First-principles data

When hexagonal MoF3 (molybdenum trifluoride) [P6322, no. 182] is calculated with r2SCAN+U, the enthalpy of formation is -2.79 eV/atom.

We ran DFT (r2SCAN) on rhombohedral ZrIBr [R3m, no. 160] and found that its B0 is 22 GPa.

When the (110) face of thortveitite (scandium disilicate) is calculated with DFT (r2SCAN), the E_surf is 1.04 J m⁻².

We ran Boltzmann equation in PET-MAD, on a structure that the potential relaxed and DFT didn't on rhombohedral ordered Mg0.625Zn0.375Se2 [R-3, no. 148] (temperature: 300) and found that its wave-like tunneling fraction of κL at 300 K from the Boltzmann transport equation with a machine learning potential is 17.25 %, its relative weight of the four-phonon channel in the scattering of phonons that carry heat, from MLIP-based Boltzmann transport at 300 K is 9.7 %, its phonon mean-free-path at a normalised accumulated thermal conductivity of 0.5 at 300 K (Peierls–Boltzmann equation, ML interatomic potential) is 24.7 nm, its BTE-calculated a-axis lattice thermal conductivity κL at T = 300 K using a machine learning potential (MLP) is 1.68 W/(m·K), its b-axis lattice thermal conductivity at 300 K (machine-learned interatomic potential, phonon BTE) is 1.68 W/(m·K) and its c-axis κ_lat at 300 K from Boltzmann transport with a machine-learned force field is 1.91 W/(m·K).

We ran r2SCAN+U on Rb4Cu6O5 [P-62c] and found that its G-modulus is 10 GPa and its elastic modulus (E) is 27 GPa.

When rhombohedral AlNiPrCaO6 [R3, no. 146] is calculated with DFT (r2SCAN), the theoretical density is 5.80 g/cc and the ΔE vs. competing phases is 42 meV atom⁻¹.

We ran DFT (r2SCAN) on tetragonal Pd2Rh2Sr5Ge4H5F [I-4m2, no. 119] and found that its B0 is 56 GPa.

We ran DFT (r2SCAN) on TaGe2 [P6222] and found that its average volume per atom is 16.0 Å³/atom. In the lab, TaGe2 (P6222) shows a volume of 15.79 Å³/atom (diffraction).